Simulation summary

Formula	Symmetry	Case	Functional	Volume [Å³/atom]	lab value
Ge11Sn	P3m1, trigonal	-	DFT-PBEsol	23.8	-
ZrSi3O8	P2/m, monoclinic	-	rigid-ion Morse (force field)	9.4	-
Zn3Ba2As2O2	I4/mmm, tetragonal	(100) biaxial strain, ε = +1.5%	PBEsol+D3	18.6	-
Ni2Co3Si10	Immm, orthorhombic	-	PET-OMat-S (machine-learned potential)	12.9	-
h-BN	P63/mmc	-2.25% biaxial strain in the (0001) plane	DFT (LDA)	8.3	unstrained BN (P63/mmc): volume 9.04 Å³/atom (diffraction)
Al2InP3	Pmm2, orthorhombic	+2% strain applied along the [010] axis	MACE-MPA-0 (machine-learned potential)	22.7	-
Pt2Pd2GeSi3	Pm	-	MACE-MPA-0 (machine-learned potential)	15.4	-
LiBaBi	P-6m2	-	DFT (LDA)	31.4	-
Al4Bi2O9	Pbam, orthorhombic	(001) biaxial strain, ε = -1%	PET-MAD-S 1.6 (machine-learned potential)	11.7	unstrained Al4Bi2O9 (Pbam): volume 11.87 Å³/atom (diffraction)
YTaO4	I-4m2	-	DFT (r2SCAN)	14.7	YTaO4 (P2/c): volume 12.22 Å³/atom (diffraction)
α-Ta2C	-	(0001) biaxial strain, ε = +1.2%	DFT (LDA)	13.5	unstrained Ta2C (P-3m1): volume 13.77 Å³/atom (293 K, diffraction)
AlGaN2	R3m, rhombohedral	-	DFT (LDA)	10.9	-
AlCuF4	Cmmm, orthorhombic	-	DFT-PBEsol	12.1	-
Al2AsSb	R3m, rhombohedral	(11-20) biaxial strain, ε = -1%	r2SCAN+rVV10	25.6	-
PtCuAl3	P3m1	+1% biaxial strain in the (0001) plane	DFT (r2SCAN)	15.6	-
MgCuO2	P-6m2	-	DFT-PBE	11.2	-
LiKS2	P6_3/mmc, hexagonal	-	MACE-MPA-0+D3(BJ) (machine-learned potential)	22.1	-
8H-SiC	P6_3mc, hexagonal	-1.5% strain applied along the [0001] axis	r2SCAN+D3(BJ)	10.1	unstrained SiC (8-layer polytype, P63mc): volume 10.34 Å³/atom (diffraction)
Pb2SnNb3O9	P-3m1	-1% uniaxial strain along [11-20]	DFT-PBEsol	13.1	-
Ni7Fe	Cmmm, orthorhombic	-	DFT-PBEsol	10.5	-
Sn2ZnCdO6	R3, rhombohedral	R3 atomic arrangement with 54% mixed pairs	MACE-MPA-0 (machine-learned potential)	12.9	-
TiLu2MgO6	P4/mmm, tetragonal	-	DFT-PBEsol	11.0	-
SnSiO4	C2, monoclinic	-	DFT-PBEsol	18.1	-
Sb2Se2Te	R-3m	-	rVV10	30.1	Sb2Se2Te (R3m): volume 28.79 Å³/atom (diffraction)